Simulation summary

Li$_{4}$Zn$_{5}$Ga$_{2}$SiAs$_{8}$ (space group P$\bar{4}$2m) was studied in DFT-r2SCAN, where its mean atomic volume equals 19 Å^3/atom.
Within DFT-r2SCAN, BiZr$_{7}$W$_{16}$O$_{64}$ (space group P1) is found to have a mean atomic volume of 18 Å^3/atom.
Within r2SCAN+U, LaCoO$_{3}$ (space group P2$_{1}$/m) is found to have a mean atomic volume of 13 Å^3/atom. In the lab, LaCoO3 (Pm-3m) shows a volume of 11.15 Å³/atom (diffraction).
Within DFT-r2SCAN, LaLu3Cr6O24 (space group P-1) is found to have a mean atomic volume of 18 Å^3/atom.
Within r2SCAN+rVV10, B$_{4}$AsP$_{3}$ (space group I$\bar{4}$2m) is found to have a mean atomic volume of 12 Å^3/atom.
Within DFT-r2SCAN, NaCo4Si2 (space group P4/nmm, No. 129) is found to have a mean atomic volume of 14 Å^3/atom.
CuPt$_{2}$Te$_{2}$ (space group R$\bar{3}$m) was studied in DFT-r2SCAN, where its mean atomic volume equals 20 Å^3/atom.
Within r2SCAN+rVV10, ScSiTe$_{3}$ (space group R$\bar{3}$) is found to have a mean atomic volume of 31 Å^3/atom.